First-principles data

* Au₃RbSe₂ [No. 164]: mBEEF cell volume per atom 31.8 Å^3/atom; vs experiment: volume 28.17 Å³/atom (diffraction)
* Al₃GaAs₂PSb [No. 6]: WC cell volume per atom 23.8 Å^3/atom